{"compound": "Li8CoSe6", "space_group": "P63cm", "method": "PBE", "remark": "not the ground state", "density [g/cm³]": 3.139, "mean distance to the nearest neighbour [Å]": 2.482, "lattice constant a [Å]": 7.142, "lattice constant c [Å]": 14.09, "mean distance from the Se site to its first shell of neighbours [Å]": 2.558}
{"compound": "B₃N₄Sc", "space_group": "P-6m2", "system": "at the lattice parameters of AlB₃N₄", "method": "rVV10", "mean distance to the nearest neighbour [Å]": 1.567, "mean distance from the Sc site to its 3 nearest neighbours [Å]": 1.567}
{"compound": "AsCaIMg", "space_group": "Pmm2", "system": "+3% biaxial (001) strain at constant perpendicular cell length", "method": "PBE+D3(BJ)", "calculated band gap [eV]": 1.1}
{"compound": "ordered Cd₀.₅Zn₀.₅Cl₂", "system": "2D sheet, biaxial strain ε_∥ = +3.6%", "method": "PBE", "mean distance to the nearest neighbour [Å]": 2.557, "height between the outermost atoms [Å]": 2.706, "shortest distance from Cl to its first shell of neighbours [Å]": 2.506, "longest distance from Cl to its first shell of neighbours [Å]": 2.705}
{"compound": "ordered Si₀.₅Ge₀.₅", "space_group": "R-3m", "system": "at the lattice parameters of SiSn", "method": "PBE", "mean distance to the nearest neighbour [Å]": 2.607, "mean distance from the Ge site to its 4 nearest neighbours [Å]": 2.639}
{"compound": "ordered W₀.₅Mo₀.₅", "space_group": "Ama2", "method": "EAM (force field)", "volume [Å³ per atom]": 17}
{"compound": "CdInAlO₄ (cadmium indium aluminum oxide)", "space_group": "R3m", "system": "1.5 GPa", "method": "MACE-MPA-0+D3(BJ) (machine-learned potential)", "volume [Å³ per atom]": 12}
{"compound": "Mg4Al6O12S", "space_group": "I-43m", "method": "r2SCAN", "remark": "doubtful", "hole mass (harmonic mean over directions) [m_e]": 3.528}
{"compound": "Mg₃Na₂P₂S", "space_group": "P4/mmm", "method": "PET-OMAD-S (machine-learned potential)", "elastic constant C44 [GPa]": 27.28, "Poisson's ratio (Hill average)": 0.263, "longitudinal speed of sound in a polycrystal [km/s]": 6.256, "transverse speed of sound in a polycrystal [km/s]": 3.549, "elastic Debye temperature [K]": 441.6}
{"compound": "In2SeS", "space_group": "P-6m2", "method": "PBE+D3(BJ)", "remark": "without LO-TO splitting", "highest zone-center phonon [cm⁻¹]": 275}
{"compound": "TaV2N3", "space_group": "P-6m2", "method": "LDA", "remark": "doubtful", "density of states within about 0.2 eV of the Fermi level [states/eV per atom]": 0.135}
{"compound": "WMo3S5Se3", "space_group": "Cm", "system": "+1.6% biaxial strain in the (100) plane", "method": "PBE+D3(BJ)", "longest distance from W to its first shell of neighbours [Å]": 2.542, "strain normal to the (100) plane [%]": -0.558}
{"compound": "GaSnO2", "space_group": "R-3m", "system": "at 7.5 GPa", "method": "SevenNet-l3i5 (machine-learned potential)", "volume [Å³ per atom]": 13}
{"compound": "PtMn intermetallic", "space_group": "P4/mmm", "method": "PBE", "remark": "doubtful: the run may have ended in a false, metastable or unconverged electronic or spin state", "density [g/cm³]": 14.21, "mean distance to the nearest neighbour [Å]": 2.719, "lattice constant a [Å]": 2.801, "lattice constant c [Å]": 3.725, "mean distance from the Pt site to its 12 nearest neighbours [Å]": 2.746, "experimental value": "a = 2.726, c = 3.712 Å (diffraction)"}
{"compound": "SrZnSn₂O₆ (strontium zinc tin oxide)", "space_group": "P4/mmm", "method": "r2SCAN", "lowest optical phonon at the zone centre (negative if imaginary) [cm⁻¹]": -206.3}
{"compound": "CGe₂Si", "space_group": "P3m1", "system": "1.5 GPa", "method": "r2SCAN+rVV10", "density of states within about 0.2 eV of the Fermi level [states/eV per atom]": 0.371, "mean Fermi velocity [10⁵ m/s]": 6.977}
{"compound": "STeTi", "space_group": "R3m", "system": "2 GPa", "method": "vdW-DF-cx", "density of states within about 0.2 eV of the Fermi level [states/eV per atom]": 0.596, "mean Fermi velocity [10⁵ m/s]": 1.692}
{"compound": "Sr₂TiNbO₆ (strontium titanium niobium oxide)", "space_group": "P4/mmm", "method": "revTPSS", "remark": "doubtful: it includes the strain energy of another functional's geometry", "formation energy [eV per atom]": -3.0}
{"compound": "Ge₃NaP₃", "space_group": "Pmc2₁", "system": "-1% (001) biaxial strain", "method": "PET-OMat-S+D3(BJ) (machine-learned potential)", "energy relative to the unstrained cell [meV/atom]": 1.119, "mean in-plane stress, positive in tension [GPa]": -0.844}
{"compound": "SnWO5", "space_group": "Pm", "method": "PBEsol", "remark": "doubtful", "calculated band gap [eV]": 0.5}
{"compound": "CdBi2Sb2Te7", "space_group": "P3m1", "method": "rev-vdW-DF2", "formation energy [eV per atom]": -0.2}
{"compound": "wurtzite AlAs", "space_group": "P63mc", "method": "GW (G0W0@PBE)", "calculated smallest direct gap [eV]": 2.554, "experimental value": "AlAs (zincblende, F-43m): smallest direct gap = 2.95 eV (300 K)"}
{"compound": "Y2CoGa8", "space_group": "P4/mmm", "method": "LDA", "volume [Å³ per atom]": 17}
{"compound": "ordered Rb₀.₅K₀.₅Cl", "space_group": "P4/mmm", "system": "-2.4% [001] uniaxial strain, lateral dimensions fixed", "method": "PET-OMAD-S (machine-learned potential)", "energy relative to the unstrained cell [meV/atom]": 2.435, "uniaxial stress, positive in tension [GPa]": -1.194}